[PBE] RhAuPb4 in I422 (remark: without LO-TO splitting): highest phonon wavenumber at q = 0 (without LO–TO splitting) = 127 cm⁻¹
[PBEsol] LuH2 in Fm-3m, in the unit cell of LaH2: elastic constant C44 = 26.70 GPa, Drude plasma energy ħω_p averaged over directions = 4.233 eV, orientationally averaged ρλ figure of merit = 17.42 10⁻¹⁶ Ω m², ν (Hill average) = -0.065, polycrystalline longitudinal elastic wave velocity vl = 2.799 km s⁻¹, transverse wave speed cT in a polycrystalline solid = 2.038 km s⁻¹
[PBE] La2RuCuSb4 in P-4m2: atomic volume = 25.5 Å3/atom
[PBE] PbSnO2, ultrathin sheet: lattice constant a = 4.153 Å, b-axis length = 7.397 Å, mean nearest-neighbour (NN) spacing = 2.220 Å, distance between the outermost atomic planes = 2.463 Å, shortest Sn nearest-neighbour distance = 2.176 Å, longest Sn bond length in the first coordination shell = 2.296 Å
[Tersoff (force field)] ordered Ge0.75Si0.25 in P3m1, +2.4% uniaxial deformation along [11-20]: strain-induced change in total energy = 5.625 meV atom⁻¹, σ (uniaxial, tension positive) = 3.419 GPa
[LDA (VWN)] TiVSi4 in Amm2, +3.6% biaxial strain in the (001) plane: computed bandgap energy = 0.00 eV
[MACE-MPA-0 (machine-learned potential)] ordered Sn0.5Ge0.5BiSbSe4 in P2: atomic volume = 29.4 Å3/atom
[MS2] LiAgS in F-43m: Voigt–Reuss–Hill shear modulus = 17.31 GPa, Hill-averaged Young's modulus = 47.22 GPa, elastic constant C11 = 82.91 GPa, elastic constant C12 = 45.44 GPa, elastic constant C44 = 16.42 GPa
[SevenNet-0 (machine-learned potential)] Sr2HfRuO6 in P4/mmm: atomic volume = 13.5 Å3/atom
[SevenNet-l3i5 (machine-learned potential)] AgLaNCl in R3m, under biaxial strain of +2% in the (0001) plane: strain-induced change in total energy = 7.113 meV atom⁻¹, avg. in-plane stress (+ = tension) = 2.716 GPa
[PBE] wurtzite BN, under biaxial strain of +2% in the (0001) plane: static dielectric constant = 7.0; vs lab value: unstrained BN (cubic): static permittivity = 7.1 (polycrystal, 298 K, hot-pressed compact of crystallites, infrared reflectivity oscillator analysis)
[PBEsol] NbMo2CN2 in P-6m2: ΔHf = -0.77 eV atom⁻¹
[PET-OMat-S (machine-learned potential)] CrMoC in I-4m2: ΔHf = 0.01 eV atom⁻¹
[PET-OMAD-S (machine-learned potential)] ordered Sn0.5Ge0.5 in P3m1, under biaxial strain of -1% in the (0001) plane: atomic volume = 28.2 Å3/atom
[PBEsol] LiF in F-43m, at 6 GPa: ρ = 2.354 g/cm^3, mean nearest-neighbour (NN) spacing = 1.811 Å, d_min(Li–any atom) = 1.811 Å; vs lab value: LiF (Fm-3m) at ambient pressure: density = 2.635 g/cm³ (298 K)
[PBE] Hf6C5 in C2/m: atomic volume = 13.6 Å3/atom
[PBEsol] YScAl2N4 in Pmmm: ΔHf = -1.35 eV atom⁻¹
[r²SCAN] C in Fd-3m, +2% biaxial strain in the (110) plane: atomic volume = 5.9 Å3/atom; vs lab value: unstrained C (Fd-3m): volume = 5.67 Å³/atom (diffraction)
[revTPSS] Ga3P2Sb in P3m1 (remark: doubtful: it includes the strain energy of another functional's geometry): ΔHf = -0.21 eV atom⁻¹
[PBEsol] TiO2-II, under biaxial strain of -0.5% in the (010) plane: lattice constant a = 4.518 Å, b-axis length = 5.527 Å, cell length c = 4.861 Å, ρ = 4.370 g/cm^3, mean nearest-neighbour (NN) spacing = 1.868 Å, shortest Ti nearest-neighbour distance = 1.868 Å; vs lab value: TiO2 (Pbcn): a = 4.531, b = 5.501, c = 4.906 Å (powder, on the paper's own axes); unstrained TiO2 (columbite TiO2-II, Pbcn): density = 4.33 g/cm³
[PBE] Cs2O in R-3m, under biaxial strain of -3% in the (0001) plane: strain-induced change in total energy = 6.265 meV atom⁻¹, avg. in-plane stress (+ = tension) = -0.844 GPa
[PBE] rock-salt RbF in Fm-3m: atomic volume = 23.7 Å3/atom; vs lab value: volume = 22.43 Å³/atom (diffraction)
[PBEsol] Sn3S4Se2, ultrathin sheet, +1.5% in-plane uniaxial strain perpendicular to the shortest lattice vector: E_vac − E_VBM = 6.14 eV
[PBEsol] CuCo in P-3m1 (remark: doubtful: it includes the strain energy of another functional's geometry): ΔHf = 0.09 eV atom⁻¹